{"formula": "Cs2TeI6", "sg": "Fm-3m", "xc": "SCAN", "calculated smallest direct gap [eV]": 1.859}
{"formula": "GeSiO4", "sg": "C222_1", "case": "(110) slab, d_slab = 5.1 Å", "xc": "vdW-DF-cx", "calculated smallest direct gap [eV]": 4.136}
{"formula": "NaInSeTe", "sg": "C2/m", "case": "(100) slab, d_slab = 8.0 Å", "xc": "HSE06@PBE", "calculated smallest direct gap [eV]": 2.637}
{"formula": "Bi2O2Se", "sg": "I4/mmm", "case": "(101) surface, 11.1 Å film", "xc": "HSE06@PBE", "calculated smallest direct gap [eV]": 2.199}
{"formula": "wurtzite AlSb", "case": "(11-20) slab, d_slab = 13.0 Å", "xc": "rSCAN", "calculated smallest direct gap [eV]": 1.507, "measured": "bulk AlSb (F-43m): smallest direct gap = 2.22 eV"}
{"formula": "Ge2TeSe", "sg": "R3m", "case": "(11-20) slab, d_slab = 8.1 Å", "xc": "GGA-PBEsol", "calculated smallest direct gap [eV]": 0.696}
{"formula": "alpha-quartz SiO2", "sg": "P3221", "case": "(0001) surface, 9.1 Å film", "xc": "PBE0@PBE", "calculated smallest direct gap [eV]": 6.564, "measured": "bulk SiO2 (P42/mnm): optical gap = 8.75 eV (single crystal, 290 K, optical absorption threshold)"}
{"formula": "phenacite-type Ge3N4", "case": "(0001) slab, d_slab = 6.2 Å", "xc": "HSE06@PBE", "calculated smallest direct gap [eV]": 2.185}
{"formula": "Ca2PI", "sg": "R-3m", "xc": "PBE0@PBE", "calculated smallest direct gap [eV]": 3.567}
{"formula": "α-LiSiNO", "case": "(100) slab, d_slab = 13.1 Å", "xc": "HSE06@PBE", "calculated smallest direct gap [eV]": 5.129}
{"formula": "Sc2AlN3", "sg": "Cmc2_1", "xc": "DFT-LDA", "calculated smallest direct gap [eV]": 0.685}
{"formula": "Na2HgO2", "sg": "I4/mmm", "case": "(110) surface, 7.4 Å film", "xc": "PBE0@PBE", "calculated smallest direct gap [eV]": 4.282}
{"formula": "InTeI", "sg": "P2_1/c", "xc": "revPBE+D3(BJ)", "calculated smallest direct gap [eV]": 1.290}
{"formula": "chalcostibite CuSbS2", "case": "(100) slab, d_slab = 12.0 Å", "xc": "HSE", "calculated smallest direct gap [eV]": 1.173, "measured": "bulk CuSbS2 (Pnma): smallest direct gap = 1.6 eV (300 K, optical absorption)"}
{"formula": "BN", "sg": "P-6m2", "case": "sheet, 3 layers", "xc": "PBE0@PBE", "calculated smallest direct gap [eV]": 6.687, "measured": "BN (hexagonal (layered), P63/mmc): smallest direct gap = 6.42 eV (film, 300 K, photocurrent excitation spectroscopy)"}
{"formula": "NaCl-type BaSe", "case": "(001) slab, d_slab = 6.7 Å", "xc": "PBE0@PBE", "calculated smallest direct gap [eV]": 3.749, "measured": "bulk BaSe (NaCl structure, Fm-3m): smallest direct gap = 3.66 eV (2 K, at X)"}
{"formula": "reidite (ZrSiO4)", "sg": "I4_1/a", "case": "(001) slab, d_slab = 10.5 Å", "xc": "DFT-LDA", "calculated smallest direct gap [eV]": 4.196}
{"formula": "ZnWO4", "sg": "P2/c", "case": "(010) surface, 11.4 Å film", "xc": "GGA-PBEsol", "calculated smallest direct gap [eV]": 3.109}
{"formula": "PbSe", "sg": "Cmcm", "case": "two-dimensional (2D) nanosheet, 3 ML", "xc": "HSE06@PBE", "calculated smallest direct gap [eV]": 1.435, "measured": "bulk PbSe (rocksalt, Fm-3m): smallest direct gap = 0.29 eV (300 K)"}
{"formula": "Li4NF", "sg": "I41/a", "xc": "GGA-PBE", "calculated smallest direct gap [eV]": 2.422}
{"formula": "Mg2ZnO3", "sg": "P-3m1", "case": "(11-20) slab, d_slab = 7.5 Å", "xc": "HSE", "calculated smallest direct gap [eV]": 2.699}
{"formula": "RbKBrI", "sg": "P4/mmm", "case": "(110) slab, d_slab = 3.5 Å", "xc": "HSE03", "calculated smallest direct gap [eV]": 4.664}
{"formula": "ZrTiO4", "sg": "I-4m2", "case": "(100) surface, 5.9 Å film", "xc": "MS2", "calculated smallest direct gap [eV]": 3.089, "measured": "bulk ZrTiO4 (alloy, Pbcn): band gap = 3.65 eV (diffuse reflectance at room temperature)"}
{"formula": "GeSe2O6", "sg": "P2_1/c", "case": "(010) slab, d_slab = 7.0 Å", "xc": "DFT-LDA", "calculated smallest direct gap [eV]": 3.358, "measured": "bulk GeSe2O6 (P21/c): band gap = 5.27 eV (powder, optical diffuse reflectance)"}
{"formula": "Zn2PBr", "sg": "R3m", "case": "two-dimensional (2D) nanosheet, 3 ML", "xc": "HSE", "remark": "doubtful: the run may have ended in a false, metastable or unconverged electronic or spin state", "calculated smallest direct gap [eV]": 0.776}
{"formula": "Li3As", "sg": "Fm-3m", "case": "(110) slab, d_slab = 10.8 Å", "xc": "HSE03", "calculated smallest direct gap [eV]": 1.438}
{"formula": "NaAgClBr", "sg": "R3m", "case": "(11-20) slab, d_slab = 4.1 Å", "xc": "HSE", "calculated smallest direct gap [eV]": 4.379}
{"formula": "HfSiC2", "sg": "P3m1", "case": "(11-20) slab, d_slab = 6.7 Å", "xc": "HSE03", "calculated smallest direct gap [eV]": 1.511}
{"formula": "monoclinic AlNbO4", "xc": "HSE06@PBE", "calculated smallest direct gap [eV]": 5.811}
{"formula": "Si3H", "case": "two-dimensional (2D) nanosheet, fluorine replacing the outermost hydrogen", "xc": "HSE", "calculated smallest direct gap [eV]": 2.175}
{"formula": "zinc-blende ZnS", "sg": "F-43m", "xc": "HSE", "calculated smallest direct gap [eV]": 3.494, "measured": "band gap = 3.6 eV (β, 0 K)"}
{"formula": "α-LiAlO2", "sg": "R-3m", "case": "(11-20) slab, d_slab = 5.6 Å", "xc": "PBE+D3(BJ)", "calculated smallest direct gap [eV]": 3.551}